Simulation summary

- huntite-type ytterbium aluminium borate: r2SCAN meta-GGA calculated VBM–CBM gap 0.42 eV
- Cu8Zn16Al8TeS31 (space group Cm): B3LYP calculated VBM–CBM gap 2.96 eV
- Mg₂TeSe (space group R3m, no. 160): r2SCAN+rVV10 calculated VBM–CBM gap 2.32 eV
- SrLu₇W₈O₃₂ (space group P1, no. 1): r2SCAN+U calculated VBM–CBM gap 1.32 eV
- Rb₄SeBr₂ (space group I4₁/amd, no. 141): r2SCAN+rVV10 calculated VBM–CBM gap 2.23 eV
- magnesium chromate(VI) (space group Cmcm, no. 63): DD-r2SCANH calculated VBM–CBM gap 5.09 eV
- Cs₈Sm₇Ge₈SbSe₃₂ (space group P1, no. 1): HSEsol (remark: 4f levels left out) calculated VBM–CBM gap 2.45 eV
- V2FeGe (space group P42/mmc): r2SCAN meta-GGA calculated VBM–CBM gap 0.00 eV
- MoSbOF₉ (space group P1̄, no. 2), without spin polarization: r2SCAN+rVV10 calculated VBM–CBM gap 4.14 eV
- corundum-type Mg₄Nb₂O₉: DD-r2SCANH with spin-orbit coupling calculated VBM–CBM gap 6.46 eV
- Cs₄CdAs₁₄ (space group P2₁/c, no. 14): r2SCAN+rVV10 calculated VBM–CBM gap 1.95 eV
- double perovskite Sr₂DyTaO₆: HSE06 hybrid DFT (remark: 4f levels left out) calculated VBM–CBM gap 5.48 eV
- CaNb3O6 (space group Immm): HSE06 hybrid DFT calculated VBM–CBM gap 0.50 eV
- Pb₇Bi₄Se₁₃ (space group C2/m, no. 12): r2SCAN+rVV10 calculated VBM–CBM gap 0.77 eV [expt.: band gap 0.29 eV (monoclinic)]
- Ba₂Cu₂ZrS₅ (space group C2/m, no. 12): r2SCAN meta-GGA calculated VBM–CBM gap 0.33 eV
- AgGaSe2 (space group P-4m2): HSE06+D3 calculated VBM–CBM gap 1.03 eV [expt.: AgGaSe2 (I-42d): band gap 1.76 eV (single crystal, 295 K, optical absorption edge)]
- LiSr₈Mn₁₅Sb₁₆ (space group Cm, no. 8): r2SCAN+rVV10 calculated VBM–CBM gap 0.00 eV
- Ba₂CuO₂Br₂ (space group I4/mmm, no. 139): r2SCAN+rVV10 calculated VBM–CBM gap 0.40 eV
- La₃BiO₆ (space group C2/c, no. 15): HSE06 hybrid DFT calculated VBM–CBM gap 3.65 eV
- Ba₃Ga₃N₅ (space group C2/c, no. 15): r2SCAN meta-GGA calculated VBM–CBM gap 1.93 eV
- cesium pentatitanate (space group C2/m, no. 12): r2SCAN+U calculated VBM–CBM gap 3.55 eV
- MgZnS₂ (space group I4̄2d, no. 122): HSE06 hybrid DFT calculated VBM–CBM gap 3.94 eV
- CaAlSiH (space group P3m1): HSE06 hybrid DFT calculated VBM–CBM gap 0.89 eV
- Sr₈As₅Cl (space group I4̄, no. 82): G0W0 with spin-orbit coupling calculated VBM–CBM gap 2.12 eV